HSE06+D3(BJ) run on triclinic C2H6N10S2 (space group P-1) finished: formation energy per atom = 0.16 eV/atom
HSE06+D3 run on tetragonal CBrN (space group I4mm), under 4 GPa finished: computed band gap E_g = 5.37 eV
GAM run on orthorhombic Mn3Co4Al (space group Cmmm) finished: net magnetization = 1.68 μB per atom
HSE06 run on tetragonal ordered W0.75Mo0.25O3 (space group I4mm), under 9 GPa (remark: doubtful) finished: hole eff. mass (directional harmonic avg.) = 1.486 m₀
r2SCAN run on tetragonal Co3Cu5 (space group P4/mmm) finished: net magnetization = 0.67 μB per atom
HISS run on Ca2YSe3 (space group P-3m1), on the lattice of Ca2YS3 finished: electronic DOS in a window of about ±0.2 eV centered on the Fermi energy = 0.183 states/eV per atom, Hill shear modulus = 54.81 GPa, E_VRH = 139.5 GPa, c11 = 172.5 GPa, c12 = 54.87 GPa, c13 = 79.42 GPa
PBE0 run on MgPbSnTe3 (space group P3m1) finished: computed minimum direct band gap = 1.505 eV
PET-OMat-S (machine-learned potential) run on orthorhombic MnSi6 (space group Cmcm) finished: formation energy per atom = 0.22 eV/atom
SevenNet-l3i5 (machine-learned potential) run on Hf6ZrTiP2 (space group P4/mmm) finished: lowest optical-branch frequency at the BZ center (negative for an imaginary mode) = -49.82 1/cm
r2SCAN run on orthorhombic K2SnAs2 (space group Ibam), +0.8% axial strain in the [010] direction (remark: doubtful) finished: hole eff. mass (directional harmonic avg.) = 1.419 m₀
WC run on tetragonal LiZn2GaS4 (space group I-42m), -2.4% biaxial strain parallel to (100), zero out-of-plane strain finished: computed band gap E_g = 2.75 eV
r2SCAN run on MnIn2SnO6 (space group R3), +1.5% biaxial strain in the (10-10) plane finished: average volume per atom = 12.6 Å³ per atom
OFR2 run on trigonal Sc2GeTe (space group P3m1) finished: average volume per atom = 23.1 Å³ per atom
r2SCAN run on rhombohedral LaTlSe2 (space group R-3m) finished: compression modulus = 38 GPa
PBEsol run on Y2TaNbO8 (space group P2) finished: density ρ = 6.652 g cm⁻³, mean nearest-neighbour (NN) spacing = 1.973 Å, a = 5.098 Å, cell length b = 5.406 Å, c-axis lattice parameter = 5.283 Å, angle β between the conventional lattice vectors a and c = 96.48 degrees
HSE06 run on monoclinic CuGe2P3 (space group Cc), under 1 GPa finished: computed minimum direct band gap = 1.184 eV [lab value: CuGe2P3 (E1, F-43m) at ambient pressure: optical gap = 0.9 eV (powder, 300 K, diffuse reflection)]
CHGNet 0.3.0 (machine-learned potential) run on orthorhombic SrCa2Cr3Ni3P6 (space group F222), under 6 GPa finished: average volume per atom = 14.7 Å³ per atom
MACE-MPA-0 (machine-learned potential) run on monoclinic Ca2ScAgS4 (space group P2/m), -1.2% axial strain in the [100] direction finished: average volume per atom = 21.2 Å³ per atom
r2SCAN run on monoclinic Sr2YScCu4Zn4 (space group C2/m) (remark: doubtful: the result may have an error that comes from the set-up or the analysis) finished: average distance from the Cu site to its first coordination shell = 2.662 Å
LDA run on tetragonal NiAuAg4 (space group P4/mmm) (remark: doubtful: it includes the strain energy of another functional's geometry) finished: formation energy per atom = 0.42 eV/atom
r2SCAN run on trigonal LaIrSbO6 (space group P312), (0001) biaxial strain, ε = -3% finished: average volume per atom = 13.7 Å³ per atom
PBEsol run on tetragonal Mn2Pd12BiSb (space group I4/mmm), alternating spin-up and spin-down (101) planes finished: net magnetization = 0.00 μB per atom
LDA run on orthorhombic BaZnCdGa2 (space group Imm2), same cell size and shape as BaZnInGa2 finished: electronic DOS in a window of about ±0.2 eV centered on the Fermi energy = 0.405 states/eV per atom
HISS run on monoclinic SrAg2Te2 (space group C2/c) finished: computed minimum direct band gap = 2.126 eV, hole eff. mass (directional harmonic avg.) = 0.415 m₀, Hill shear modulus = 11.99 GPa, E_VRH = 32.07 GPa, relative energy vs. the P-3m1 polymorph = 80.96 meV/atom, ν_H = 0.337
evGW0@r²SCAN run on trigonal Ca3Cu2Hg2P4 (space group P-3m1) (remark: doubtful) finished: computed band gap E_g = 0.62 eV
HSE06 run on Rh, (110) biaxial strain, ε = -2% finished: average volume per atom = 13.2 Å³ per atom [lab value: unstrained Rh (Fm-3m): volume = 13.75 Å³/atom (diffraction)]
HSE06 run on orthorhombic Ba3NiRu2Ir3As6 (space group F222) finished: computed band gap E_g = 0.00 eV
vdW-DF-C09 run on CaHF (space group Pmmn) finished: computed minimum direct band gap = 2.631 eV
HSE06 run on tetragonal Ru3Pt2NiAl2 (space group P4/mmm) finished: electronic DOS in a window of about ±0.2 eV centered on the Fermi energy = 0.632 states/eV per atom
PBEsol run on Nb5Cd (space group Cmmm) finished: electronic DOS in a window of about ±0.2 eV centered on the Fermi energy = 0.908 states/eV per atom, Hill shear modulus = 58.67 GPa, E_VRH = 157.6 GPa, ν_H = 0.343, longitudinal wave speed c_L in a polycrystal = 5.227 km s⁻¹, polycrystalline transverse sound velocity = 2.555 km s⁻¹
r2SCAN run on YAg2Ga2 (space group I4/mmm), on the lattice of YAg2Si2 finished: electronic DOS in a window of about ±0.2 eV centered on the Fermi energy = 0.507 states/eV per atom, Hill shear modulus = 30.96 GPa, E_VRH = 85.60 GPa, c11 = 135.2 GPa, c12 = 111.8 GPa, c13 = 110.4 GPa
PBEsol run on tetragonal TaRhAl5 (space group P4/mmm) finished: compression modulus = 136 GPa